First-principles data

Na3Cl2I (space group P-3m1), +1.6% biaxial strain in the (0001) plane by PET-MAD-S 1.6 (machine-learned potential) => lowest ω$_{opt}$(Γ) (< 0 if imaginary) 65.20 1/cm
hexagonal Ca$_{2}$GeO$_{4}$ (dicalcium germanate) (space group P6$_{3}$mc, no. 186) by LAK (remark: doubtful: it includes the strain energy of another functional's geometry) => formation energy -2.49 eV/atom
orthorhombic NaLiFe$_{2}$F$_{6}$ (space group Amm2, no. 38) by DFT-PBEsol => cell length a 7.400 Å, unit cell dimension b 2.833 Å, cell length c 10.18 Å, ρ 3.979 g/cm3, ⟨d$_{NN}$⟩ 2.072 Å, min. F–1NN distance 2.024 Å
Sn2PbZrO6 (space group Fm-3m) by MACE-MPA-0 (machine-learned potential) => formation energy -1.64 eV/atom
trigonal InGaAsBi (space group P3m1, no. 156), constrained to the InGaAsSb lattice by DFT-PBE (remark: doubtful) => density of states N(E) averaged over approximately E$_{F}$ ± 0.2 eV 0.202 states/eV per atom
Mg3Zn5O8 (space group Pm), Pm order with 54% unlike pairs by optB88-vdW => formation energy -2.21 eV/atom
rhombohedral Li$_{3}$CuF$_{6}$ (space group R-3, no. 148) by LAK (remark: doubtful: it includes the strain energy of another functional's geometry) => formation energy -2.72 eV/atom
Hg2Sn2S2TeSe (space group Pmm2) by MACE-MPA-0 (machine-learned potential) => atomic volume 26.9 A^3/atom
tetragonal Hf$_{2}$ZrMoN$_{4}$ (space group P4mm, no. 99), P = 2 GPa by DFT-PBE => atomic volume 11.4 A^3/atom
WSnO4 (space group Pnna), -1.2% biaxial strain in the (010) plane by DFT-r2SCAN => atomic volume 13.6 A^3/atom [measured: unstrained WSnO4 (Pnna): volume = 13.65 Å³/atom (diffraction)]
AuCuSn2 (space group P-3m1) by DFT-r2SCAN (remark: doubtful: it includes the strain energy of another functional's geometry) => formation energy -0.09 eV/atom
monoclinic SiBr$_{4}$ (silicon(IV) bromide) (space group P2$_{1}$/c, no. 14), P = 1 GPa by rev-vdW-DF2 (remark: doubtful) => harmonic average of the effective mass of holes over crystal directions 2.193 m0
tetragonal ZrV$_{4}$N$_{5}$ (space group I4/mmm, no. 139) by DFT (LDA) => ρ 6.644 g/cm3, ⟨d$_{NN}$⟩ 1.983 Å, cell length a 2.957 Å, cell length c 20.87 Å, average nearest-neighbor distance at the 6-coordinate V site 2.082 Å
cubic LiZnN (lithium zinc nitride) (space group P-43m, no. 215) by DFT-PBEsol (remark: doubtful: it includes the strain energy of another functional's geometry) => ΔE vs. F-43m order 69.51 meV/atom
rhombohedral GaS (gallium monosulfide) (space group R-3m, no. 166) by PBE+D3(BJ) => total-energy difference E − E_P63/mmc 4.87 meV/atom
tetragonal NaMnAs (space group P4/nmm, no. 129), +2.4% equibiaxial strain in (110) by DFT-PBEsol => computed electronic band gap 0.24 eV
GaTe, sheet by DFT-PBEsol => ionization potential 5.34 eV
monoclinic aluminum orthoniobate (space group C2/m, no. 12), +4.5% (100) biaxial strain, out-of-plane dimension fixed by DFT-PBE => average electron effective mass 1.66 m0
rhombohedral Bi$_{2}$RuFeO$_{6}$ (space group R3, no. 146), +2% (0001) biaxial strain, out-of-plane dimension fixed by DFT-PBEsol => ⟨d$_{NN}$⟩ 2.089 Å, min. Fe–1NN distance 1.995 Å, maximum first-shell Fe–neighbour separation r$_{max}$ 2.164 Å
orthorhombic BaSrSn$_{2}$Se$_{6}$ (space group Imm2, no. 44) by BLYP => formation energy -1.00 eV/atom
MnFePdNi (space group Pmm2) by WC => density of states N(E) averaged over approximately E$_{F}$ ± 0.2 eV 0.873 states/eV per atom, ⟨v$_{F}$⟩ 3.083 10⁵ m/s, spin polarisation of the electronic states near the Fermi level -44.19 %, largest atomic spin magnetic moment 3.337 μ_B
trigonal Pb$_{3}$C$_{5}$ (space group P3m1, no. 156) by DFT (LDA) => density of states N(E) averaged over approximately E$_{F}$ ± 0.2 eV 0.305 states/eV per atom
hexagonal HfHgGa (space group P-6m2, no. 187) by PET-OMAD-S (machine-learned potential) => stiffness matrix element C44 62.73 GPa, Γ-point frequency of the computational cell's topmost phonon branch 199.2 1/cm, ν$_{H}$ 0.343, speed of sound (longitudinal, polycrystalline) 3.574 km s⁻¹, transverse sound velocity v$_{t}$ of the polycrystalline aggregate 1.749 km s⁻¹, θ$_{D}$ from elastic constants 220.9 K
tetragonal ordered PtGe$_{0.5}$Si$_{0.5}$ (space group P4/mmm, no. 123), P = 8 GPa by PW91 => density of states N(E) averaged over approximately E$_{F}$ ± 0.2 eV 0.479 states/eV per atom, ⟨v$_{F}$⟩ 6.648 10⁵ m/s
W3AlC2 (space group P63/mmc) by PET-OMat-S (machine-learned potential) => lowest ω$_{opt}$(Γ) (< 0 if imaginary) 38.24 1/cm
orthorhombic InSbPAs (space group Pmm2, no. 25) by HSE03 => computed electronic band gap 0.00 eV
tetragonal ordered Zr$_{0.5}$Ti$_{0.5}$O$_{2}$ (space group I-4m2, no. 119), +3% equibiaxial strain in (001) by GLLB-SC => computed electronic band gap 4.07 eV [measured: unstrained Zr0.5Ti0.5O2 (alloy, Pbcn): band gap = 3.65 eV (diffuse reflectance at room temperature)]
TiMnN (space group I-4m2) by MACE-MPA-0 (machine-learned potential) (remark: without LO-TO splitting) => top zone-centre optical mode 538 1/cm
Cd2SeTe (space group P-4m2) by DFT-HSE06 => computed E$_{g}$ (direct) 0.988 eV
cubic Nb$_{3}$CrCo$_{2}$B (space group Fd-3m, no. 227) by DFT-PBE => magnetic moment 0.00 μB/atom
CdZnSSe (space group P3m1), -2.25% biaxial strain in the (0001) plane, other dimensions held by PBEsol+D3(BJ)+U => ΔE vs. the undeformed cell 11.12 meV/atom, average in-plane stress (σ$_{xx}$ + σ$_{yy}$)/2 (tensile > 0) -3.418 GPa
tetragonal ReMoO$_{6}$ (space group P4/mmm, no. 123) by DFT-PBE => ρ 5.758 g/cm3, ⟨d$_{NN}$⟩ 1.880 Å, cell length a 5.365 Å, cell length c 3.789 Å, average nearest-neighbor distance at the 6-coordinate Re site 1.879 Å